When LaFeO3 [P31c] is calculated with r2SCAN+U, the heat of formation is -2.75 eV/atom. Measurements on LaFeO3 (Pnma) find a formation enthalpy of -1351 kJ/mol (compiled experimental thermochemistry).

When the barium silver oxide BaAg6O8 [Fm-3m, no. 225] is calculated with r2SCAN, the heat of formation is -0.48 eV/atom.

When the gold tin fluoride AuSnF8 [C2/c, no. 15] is calculated with r2SCAN, the heat of formation is -1.77 eV/atom.

We ran r2SCAN+rVV10 on the magnesium manganese indium telluride MgMnInTe3 [P3m1, no. 156] and found that its heat of formation is -0.63 eV/atom.

When platinum(IV) sulfide (PtS2) [Pbca, no. 61] is calculated with r2SCAN+rVV10, the heat of formation is -0.37 eV/atom. As measured, PtS2 (P-3m1) has a formation enthalpy of -26 kcal/mol (298 K).

We ran r2SCAN on the sodium copper tantalum selenide Na2CuTaSe4 [I222, no. 23] and found that its heat of formation is -0.94 eV/atom.

We ran r2SCAN+rVV10 on Fe2NBr [Pna21, no. 33] and found that its heat of formation is -0.17 eV/atom.

We ran r2SCAN on the beryllium aluminum carbide Be5AlC3 [R-3m, no. 166] and found that its heat of formation is -0.24 eV/atom.